Computed values

Crystal  Space group  Case  Functional  Result  experiment
rocksalt YS  -  -  PBE  volume 21 A^3/atom  volume 20.65 Å³/atom (diffraction)
HfSiC2  R3m, #160  +1% biaxial strain parallel to (0001)  PBEsol  length of lattice vector a 3.321 Å; c-axis length 16.63 Å; density ρ 7.233 g/cm3; average nearest-neighbor distance 1.970 Å; shortest Si–neighbor distance in the first coordination shell 1.887 Å; maximum first-shell bond length around silicon 2.001 Å  -